Computed values

Q: What does DFT (r2SCAN) give for AuCu3Sn2Bi2 (space group P3m1)?
A: The density of states within about 0.4 eV of the Fermi energy is 0.402 states/eV per atom.

Task: estimate the hybrid DFT (HSE06) result for Ge₂Si₃(0 0 1) surface (space group C2/c) (9.3 Å film with H-terminated surfaces).
Answer: film thickness t between the outermost non-hydrogen atom centers 8.749 Å and minimum interatomic distance excluding H atoms 2.333 Å

Q: What does DFT (LDA) give for a sheet of RhNbSe2Te2 (space group Pm) (1 layer) (remark: doubtful)?
A: The valence band maximum below the vacuum level is 5.3 eV.

Task: estimate the hybrid DFT (HSE06) result for an As dopant on a Te site (next to 2 Cu) in CuYTe₂ (space group P2/m) (site fraction 1/16).
Answer: calculated width of the largest electronic gap close to EF 0.814 eV and calculated energy gap between occupied and unoccupied states 0.000 eV
In the lab, undoped CuYTe2 (low-temperature trigonal, P-3m1) shows a band gap of 0.6 eV (ceramic).

Task: estimate the DFT-PBEsol result for Ni₂TiSi₂(1 0 0) surface (space group P4/nmm) (film thickness 7.1 Å).
Answer: density of states within about 0.2 eV of the Fermi energy 0.713 states/eV per atom

Task: estimate the PBEsol+U result for CoCaF₄ (space group I4₁/a).
Answer: largest on-site spin moment 2.740 μB

Q: What does optB88-vdW give for neutral antisite Sn on the Rh sublattice (site 3 of 3) in Sn₃CuRh₄La₂ (space group P4̄m2) (30-site supercell, all Δμ = 0 relative to the elemental phases) (remark: doubtful: it includes the strain energy of another functional's geometry)?
A: The ΔEf is 1.3 eV.

Q: What does DFT (r2SCAN) give for Ba2IrPtGe (space group P4/nmm)?
A: The density of states within about 0.4 eV of the Fermi energy is 0.393 states/eV per atom.

Q: What does DFT-PBEsol give for BiCuSF₂(1 1 0) surface (space group Cmcm) (film thickness 14.7 Å)?
A: The surface energy is 0.3 J m⁻².

Task: estimate the SOGGA result for a Pb dopant on a Ni site in nickel monoxide (space group R3̄m) (site fraction 1/14).
Answer: total spin magnetic moment of the cell 2.001 μB and largest on-site spin moment 1.292 μB

Task: estimate the TASK result for a 2D form of SnCu₂Cl₆ (space group R3) (1L nanosheet).
Answer: calculated lowest direct band-gap energy E_dir 1.410 eV

Task: estimate the hybrid DFT (HSE06) result for a neutral Cu vacancy (next to 2 Cu and 8 Zn) in MgCu3Zn9 (space group P-1) (26-atom cell).
Answer: density of states within about 0.4 eV of the Fermi energy 0.210 states/eV per atom

Q: What does DFT (r2SCAN) give for a W dopant on a Cr site in CrCu₄Se₄ (space group I4̄2m) (site fraction 1/4) (remark: doubtful: it includes the strain energy of another functional's geometry)?
A: The substitutional energy is 1.0 eV.

Task: estimate the DFT (r2SCAN) result for NbZr₃C₄ (space group Cmmm).
Answer: a 6.582 Å, cell length b 9.286 Å and length of lattice vector c 3.285 Å

Task: estimate the hybrid DFT (HSE06) result for ZnMgSSe (space group Cm).
Answer: calculated width of the largest electronic gap close to EF 3.141 eV and calculated energy gap between occupied and unoccupied states 3.141 eV

Q: What does DFT (LDA) give for the (110) surface of ZrV2Ru3 (space group P4/mmm) (8.4 Å film) (remark: doubtful: it includes the strain energy of another functional's geometry)?
A: The surface energy is 3.0 J m⁻².

Q: What does hybrid DFT (HSE06) give for the (110) surface of La3Au2As4 (space group C2/m) (7.9 Å film)?
A: The density of states within about 0.2 eV of the Fermi energy is 0.293 states/eV per atom.

Q: What does MS-PBEl give for Al₈Pt₂Rh₅Ir (space group Fmmm)?
A: The density of states within about 0.4 eV of the Fermi energy is 0.286 states/eV per atom.

Task: estimate the mBJ result for Mg substituting for Al (site 2 of 2) in GaAl6BN8 (space group P-4m2) (1 in 12).
Answer: calculated width of the largest electronic gap close to EF 4.590 eV and calculated energy gap between occupied and unoccupied states 0.000 eV

Q: What does PET-OMat-S (machine-learned potential) give for neutral antisite Ag on the Pd sublattice (next to 12 Pd) in AgPd₇ (space group Fm3̄m) (32-atom cell, Ag-rich growth conditions)?
A: The ΔEf is -0.2 eV.

Q: What does DFT (r2SCAN) give for the (0001) surface of Au8AgZn6 (space group R-3) (10.6 Å film)?
A: The E_vac − EF is 4.6 eV.

Q: What does HSE12 give for N substituting for O in antiperovskite Rb3AuO (space group Pm-3m) (1 in 7)?
A: The calculated energy gap between occupied and unoccupied states is 0.719 eV, the total spin magnetic moment of the cell is 1 μB and the largest on-site spin moment is 0.962 μB.

Q: What does DFT-PBEsol give for a (001) surface slab of Ir₆TiMg₅ (~13 Å thick ({110} of the parent cubic lattice), outermost Mg replaced by Zn)?
A: The density of states within about 0.2 eV of the Fermi energy is 0.484 states/eV per atom.

Task: estimate the DFT (LDA) result for Al₂Ga₃N₃SbAs (space group Cm) (remark: doubtful).
Answer: density of states within about 0.4 eV of the Fermi energy 0.118 states/eV per atom